Simulation summary

Task: estimate the PET-OMat-S (machine-learned potential) result for Fe2P-type dipalladium silicide.
Answer: volume per atom 14 Å3/atom
Experimentally, it has a volume of 13.94 Å³/atom (diffraction).

Task: estimate the PET-MAD-S 1.6 (machine-learned potential) result for Zn6Se2STe3 (space group P31m).
Answer: volume per atom 25 Å3/atom

Task: estimate the MACE-MPA-0 (machine-learned potential) result for ordered Sn₀.₂₅Si₀.₅Ge₀.₂₅O₂ (space group No. 2).
Answer: volume per atom 9 Å3/atom

Task: estimate the PET-OMat-S (machine-learned potential) result for Hf₂Ni₂Al (space group No. 127).
Answer: volume per atom 16 Å3/atom